{"compound": "D019 GaTi3", "method": "r2SCAN+rVV10", "mean atomic volume [Å³ per atom]": 16.0, "experimental value": "volume = 16.54 Å³/atom (diffraction)"}
{"compound": "Ni3Ti", "space_group": "#221", "system": "lattice fixed to that of TiPt3", "method": "DFT-PBEsol", "bulk modulus B0 [GPa]": 42}
{"compound": "O6Sn3Ti", "space_group": "#123", "system": "lattice fixed to that of TiPb3O6", "method": "DFT (LDA)", "hole effective mass (harmonic mean over directions) [m_e]": 0.373}
{"compound": "Ge4Se3Te", "space_group": "#6", "method": "r2SCAN+rVV10", "formation enthalpy [eV atom⁻¹]": -0.15}